Simulation summary

Task: estimate the revTPSS result for a (001)-oriented surface of galena (PbS) (9.0 Å thick).
Answer: calculated E$_g$ (direct) 1.077 eV
Measurements on bulk PbS (rocksalt, Fm-3m) find a smallest direct gap of 0.41 eV (300 K, direct).

Task: estimate the revTPSS result for ordered Sn$_{0.4}$Ge$_{0.6}$Se$_{0.4}$Te$_{0.4}$S$_{0.2}$ [Cm, No. 8] (remark: doubtful: it includes the strain energy of another functional's geometry).
Answer: formation energy from the elements -0.3 eV/atom

Q: What does HSE06@PBE give for the (11-20) surface of Ga2AlP3 [P3m1] (7.8 Å film)?
A: The E$_{vac}$ − E$_{VBM}$ is 6.0 eV.

Task: estimate the PET-OMat-S (machine-learned potential) result for TaNbC [P3m1, No. 156].
Answer: volume per atom 14 Å³/atom

Task: estimate the SevenNet-l3i5 (machine-learned potential) result for V substituting for Mo in WMoSi4 [Fddd] (1 in 4).
Answer: energy of substitution 0.3 eV

Q: What does rev-vdW-DF2 give for HfBr$_4$ [P2/c, No. 13]?
A: The volume per atom is 32 Å³/atom.

Q: What does PET-OMAD-S (machine-learned potential) give for Sn$_{Si}$ (next to 1 Co and 3 Ni) in Ni$_3$CoSi$_8$ [Pmmm, No. 47] (substitution level 1/16)?
A: The energy of substitution is 1.4 eV.

Q: What does PBE+D3(BJ) give for Se substituting for I in NiBrI [R3m] (1 in 8)?
A: The a-axis length is 3.735 angstrom, the c-axis length is 18.26 angstrom, the average nearest-neighbor distance at the 3-coordinate dopant site is 2.417 angstrom and the relative variation of the volume per atom is -2.595 %.

Q: What does PBE give for ordered Hf$_{0.25}$Zr$_{0.25}$Ti$_{0.5}$O$_2$(100) surface [I-4m2, No. 119] (10.2 Å thick)?
A: The calculated E$_g$ (direct) is 3.041 eV.

Q: What does PBE+D3(BJ) give for a sheet of InTe [R3m, No. 160] (layer count 2)?
A: The calculated E$_g$ (direct) is 1.098 eV.
In experiments on InTe (P63/mmc), the band gap is 2.1 eV (film, 1 layer, scanning tunnelling spectroscopy).

Task: estimate the RPBE+D3 result for a sheet of ordered SnSe$_{0.5}$S$_{1.5}$.
Answer: E$_{vac}$ − E$_{VBM}$ 6.5 eV

Task: estimate the PBEsol result for a sheet of Ga$_2$In$_4$TeSe$_5$.
Answer: electron affinity χ 4.3 eV

Task: estimate the r2SCAN result for PtIrSi$_2$(010) surface [P2$_1$/m, No. 11] (7.2 Å thick) (remark: doubtful: it includes the strain energy of another functional's geometry).
Answer: surface energy γ 2.0 J/m^2

Q: What does PBEsol+U give for TiCoO$_3$(0001) surface [R-3, No. 148] (4.7 Å thick)?
A: The net spin moment is 0.6 Bohr magnetons per atom.

Task: estimate the r2SCAN result for Pb$_{Li}$ in chalcopyrite InLiTe$_2$ (substitution level 1/8).
Answer: a-axis length 6.579 angstrom, c-axis length 12.88 angstrom, average nearest-neighbor distance at the 4-coordinate dopant site 3.121 angstrom and relative variation of the volume per atom 4.282 %

Task: estimate the PET-OMAD-S+D3(BJ) (machine-learned potential) result for NbScO$_4$(100) surface [Pmn2$_1$, No. 31] (8.5 Å thick).
Answer: surface energy γ 1.5 J/m^2

Task: estimate the PBEsol result for the (100) surface of LiGaS2 [Pmn21] (9.5 Å film).
Answer: electron affinity χ 3.7 eV

Q: What does PBEsol give for CuAu-ordered In$_{0.5}$Ga$_{0.5}$Sb [P-4m2, No. 115]?
A: The incompressibility is 47 GPa.

Task: estimate the r2SCAN result for MoCo$_6$Si$_6$(10-11) surface [P6/mmm, No. 191] (11.0 Å thick).
Answer: E$_{vac}$ − E$_F$ 5.0 eV

Task: estimate the r²SCAN+SOC result for ordered W$_{0.5}$Mo$_{0.5}$N [Pmm2, No. 25] (remark: doubtful: it includes the strain energy of another functional's geometry).
Answer: formation energy from the elements -0.3 eV/atom

Task: estimate the PBE result for Cu$_{Fe}$ (next to 8 Pd and 4 Pt) in Pd$_3$Pt$_3$Fe$_2$ [P4mm, No. 99] (dopant: Cu, 12.5%).
Answer: average DOS within approximately ±0.4 eV of the Fermi level 1.013 states/eV per atom, spin polarisation near the Fermi level -31.00 %, total magnetic moment per cell 30.09 Bohr magnetons and largest single-site spin moment (m$_{max}$) 3.270 Bohr magnetons

Q: What does r2SCAN give for Mo$_2$WTa$_2$(010) surface [Fmmm, No. 69] (6.9 Å thick)?
A: The average nearest-neighbor distance is 2.721 angstrom, the film thickness (nucleus to nucleus) is 4.661 angstrom and the minimum distance between any two atoms is 2.677 angstrom.

Q: What does PBE give for MoSi$_2$C$_3$(010) surface [Imm2, No. 44] (9.7 Å thick)?
A: The average nearest-neighbor distance is 1.849 angstrom, the film thickness (nucleus to nucleus) is 8.137 angstrom and the minimum distance between any two atoms is 1.771 angstrom.

Q: What does PBE give for ordered Si$_{0.875}$Ge$_{0.125}$ [R3, No. 146]?
A: The volume per atom is 19 Å³/atom.

Q: What does LDA give for a neutral P vacancy in CaZnPI [R3m] (28-atom cell) (remark: doubtful)?
A: The total magnetic moment per cell is 0.313 Bohr magnetons and the largest single-site spin moment (m$_{max}$) is 0.046 Bohr magnetons.

Task: estimate the RPBE result for PbBa$_2$As$_2$O$_8$ [P1, No. 1] (remark: doubtful: it includes the strain energy of another functional's geometry).
Answer: mixing energy relative to Pb$_3$As$_2$O$_8$ and Ba$_3$As$_2$O$_8$ in the C2 structure -1.103 meV/atom

Q: What does PBE give for ordered Mg$_{0.8}$Cd$_{0.2}$O(010) surface [Immm, No. 71] (6.6 Å thick)?
A: The average nearest-neighbor distance is 2.147 angstrom, the film thickness (nucleus to nucleus) is 4.700 angstrom and the minimum distance between any two atoms is 2.089 angstrom.

Q: What does WC give for GeHfO$_4$(10-10) surface [P6$_3$mc, No. 186] (5.2 Å thick)?
A: The E$_{vac}$ − E$_{VBM}$ is 5.7 eV.

Task: estimate the r2SCAN result for Fe$_{Pd}$ (next to 3 Au, 2 In, 3 Pd and 3 Sn) in SnInAuPd$_2$ [P3m1, No. 156] (substitution level 1/12) (remark: doubtful).
Answer: total magnetic moment per cell 2.542 Bohr magnetons

Task: estimate the PET-MAD-S 1.6 (machine-learned potential) result for ZrGe2 [Cmcm].
Answer: volume per atom 18 Å³/atom
As measured, it has a volume of 17.78 Å³/atom (diffraction).

Task: estimate the LDA result for ordered ZnS$_{0.5}$Se$_{0.5}$(11-20) surface [R3m, No. 160] (3.9 Å thick).
Answer: E$_{vac}$ − E$_{VBM}$ 6.1 eV

Q: What does PBEsol give for TiGeSi(010) surface [Fdd2, No. 43] (10.7 Å thick)?
A: The E$_{vac}$ − E$_F$ is 4.0 eV.